Computed values

crystal & theory & cell volume per atom [Å3/atom] & measured \\
\hline
spinel LiO$_4$Ti$_2$ & r2SCAN meta-GGA & 10.5 & volume = 10.55 Å³/atom (diffraction) \\